When an ultrathin sheet of BN (boron nitride) in P-6m2 (2-layer stack) is calculated with HSE06, the calculated E_gap is 5.76 eV. When BN (P-6m2) is measured, the optical gap is 5.83 eV (film, 1 layer, UV-vis absorption).

When CsKH2F4 in I422 is calculated with r2SCAN (remark: doubtful: it includes the strain energy of another functional's geometry), the energy of mixing ΔE_mix (reference states: KHF2 and CsHF2, both in space group I4/mcm) is 31.41 meV per atom.